First-principles data

compound & symmetry & functional & computed band gap [eV] & lab value \\
\hline
Cu2CdSiS4 & Pmn21 & DD-r²SCANH & 2.54 & band gap 2.52 eV (powder, UV/Vis/NIR diffuse reflectance) \\